Calculated properties

Crystal  Symmetry  Case  Theory  Remark  Result  lab value
TaHf₄C₅  #87  neutral Ta-on-Hf antisite defect, 30-atom cell  r²SCAN  -  mean outward shift of the defect site's first shell of neighbours -0.036 Å; largest shift of a host atom 0.040 Å  -
NiTiZr₂Si₄  #6  Ga-on-Si substitution (10-fold site), 12.5% Ga  GGA-PBE  -  density of states within about 0.4 eV of the Fermi level 0.533 states/eV per atom  -
Li2TaNbO6  R-3  neutral Nb vacancy, 40-atom cell  GGA-PBEsol  -  net spin moment of the cell 5.001 μB; largest spin moment on one atom 0.539 μB  -
Ba4SiGe3O12  P1  -  r²SCAN  doubtful: it includes the strain energy of another functional's geometry  formation energy -2.7 eV per atom  -
Ga₂In₄PAs₅  #156  S-on-As substitution (site 2 of 5), 1 in 15  GGA-PBE  doubtful: it includes the strain energy of another functional's geometry  substitution energy -0.3 eV  -
ordered MoS₁.₅Se₀.₅  #164  Bi-on-Se substitution, 1 in 6  MACE-MPA-0+D3(BJ) (machine-learned potential)  -  substitution energy 1.6 eV  -
ordered Sc₂S₁.₅Se₁.₅  -  Sn-on-Sc substitution (next to 4 S and 2 Se) in a sheet, 1 in 8  GGA-PBE  doubtful: the moment doesn't fit the electron count, so bands are partly filled on this k-mesh  net spin moment of the cell 0.555 μB; largest spin moment on one atom 0.131 μB  -
In₃Ni₂  #164  (10-10) face, 7.5 Å film  GGA-PBE  -  work function 4.3 eV  -
BaZnOS  Cmcm  (100) surface, 3.9 Å film  revTPSS  -  ionization potential 4.8 eV  -
lithium fluoride  #139  neutral F vacancy, under +0.5% of biaxial strain in the (001) plane, 32-atom cell  LDA  -  net spin moment of the cell 1 μB; largest spin moment on one atom 0.015 μB  -
C  Fmmm  sheet, 3 layers  rSCAN  -  work function 4.4 eV  C (P63/mmc): work function 4.8 eV (film, 7 layers, Kelvin probe force microscopy in ultra-high vacuum)
4H-tin(IV) sulfide  -  Br-on-S substitution (site 1 of 2), 1 in 16  MACE-MPA-0+D3(BJ) (machine-learned potential)  -  substitution energy -0.2 eV  -
GaAlCu₂O₄  #164  (11-20) face, 7.4 Å film  r2SCAN+D3(BJ)-ATM  -  ionization potential 4.7 eV  -
ZnTl₂GeSe₄  #121  neutral Ge vacancy, 32-atom cell, from the pure elements  GGA-PBEsol  -  formation energy 4.1 eV  -
MoGeSi  #107  (110) face, 11.6 Å film  GGA-PBE  -  density of states within about 0.2 eV of the Fermi level 0.555 states/eV per atom  -
SnGeO4  I41md  (110) surface, 9.4 Å film  GGA-PBE  -  electron affinity 6.4 eV  -
MoIn₂O₆  #136  (001) face, 9.6 Å film  r²SCAN  -  computed band gap 1.9 eV  -
Ru2Rh  Cmcm  (001) surface, 4.3 Å film  r²SCAN  -  work function 5.1 eV  -
Ni₂MgP  #62  (100) face, 9.6 Å film  r²SCAN  doubtful: it includes the strain energy of another functional's geometry  surface energy 1.5 J/m²  -
In₃As₂Sb  #156  neutral As interstitial, 24-atom cell  GGA-PBEsol  -  largest shift of a host atom 2.337 Å  -
Zn₆Te₅Se  #157  In-on-Zn substitution (site 3 of 3), 5.56% In  LDA  doubtful  net spin moment of the cell 0.000 μB; largest spin moment on one atom 0.000 μB  -
Pb₂SrBaO₆  #44  -  LAK  -  volume 16 Å³ per atom  -
SnSi₄C₂Ge₃  #8  (010) face, 5.5 Å film  GGA-PBE  -  density of states within about 0.2 eV of the Fermi level 0.366 states/eV per atom  -
ordered InP₀.₅As₀.₅  #160  (11-20) face, 10.7 Å film  PBEsol+D3  -  electron affinity 4.3 eV  -
matlockite-type SrFCl  P4/nmm  (100) surface, 6.2 Å film  GGA-PBE  -  surface energy 0.5 J/m²  -
In  Fm-3m  (110) surface, 6.8 Å film  PET-OMAD-S (machine-learned potential)  -  surface energy 0.5 J/m²  In (I4/mmm): mean surface energy 0.63 J/m² (generally measured just below melting point)
Sb₂SeTe₂  #160  -  LDA  -  computed band gap 0.2 eV  Sb2SeTe2 (alloy, R-3m): band gap 0.24 eV (300 K, infrared transmission)
ordered PbSe₀.₂Te₀.₈  #12  -  GGA-PBE  doubtful  hole mass (harmonic mean over directions) 0.141 m_e  -
Ag2NiSn  P4/nmm  (100) surface, 4.2 Å film  GGA-PBE  -  computed band gap 0.0 eV  -
SnSiGeO₆  #1  neutral O vacancy (site 5 of 6), 27-atom cell  r²SCAN  -  mean outward shift of the defect site's first shell of neighbours -0.300 Å; largest shift of a host atom 0.474 Å  -
Si2GeO6  C2  -  RPBE  -  mean electron effective mass 0.55 electron masses  -
Cu₄ZnCa  #65  -  revPBE  doubtful: it includes the strain energy of another functional's geometry  formation energy -0.1 eV per atom  -